DFT results

When MgZrBi [P4/nmm] is calculated with PET-OMat-S (machine-learned potential), the mean atomic volume is 25.0 Å³/atom. We ran LDA on Na3ScF6 [Fm-3m] and found that its mean atomic volume is 13.6 Å³/atom. Experiment gives Na3ScF6 (P21/c) a volume of 13.20 Å³/atom (diffraction). When CsKGe2As2 [P3m1] is calculated with LAK, the mean atomic volume is 30.6 Å³/atom. When PbInAlF6 [P312] is calculated with PET-MAD-S 1.6 (machine-learned potential), the mean atomic volume is 17.8 Å³/atom. We ran PBEsol on KSrCO3F [P-6m2] ((0001) biaxial strain, ε = -3%) and found that its mean atomic volume is 15.2 Å³/atom. Measurements on unstrained KSrCO3F (P-6m2) find a volume of 16.07 Å³/atom (293 K, diffraction). We ran MACE-MPA-0 (machine-learned potential) on Sc3CoGa3Ge2 [P-62m] and found that its mean atomic volume is 17.0 Å³/atom. When PbCd3S4 [Pm] (+1.5% biaxial strain in the (001) plane) is calculated with HSE06, the mean atomic volume is 27.9 Å³/atom. We ran r2SCAN on PbAg2SnS4 [I222] and found that its mean atomic volume is 24.0 Å³/atom. When C7H6N4S [P-1] is calculated with PET-OMat-S+D3(BJ) (machine-learned potential), the mean atomic volume is 10.9 Å³/atom. In the lab, it shows a volume of 11.13 Å³/atom (100 K, diffraction). When TiSe3 [Cmcm] ((010) biaxial strain, ε = +2.4%) is calculated with GFN1-xTB (tight binding), the mean atomic volume is 19.2 Å³/atom. When CGeSi3 [Imm2] is calculated with GFN1-xTB (tight binding), the mean atomic volume is 17.2 Å³/atom. When InGeP [P3m1] is calculated with r2SCAN (remark: doubtful), the mean atomic volume is 21.1 Å³/atom.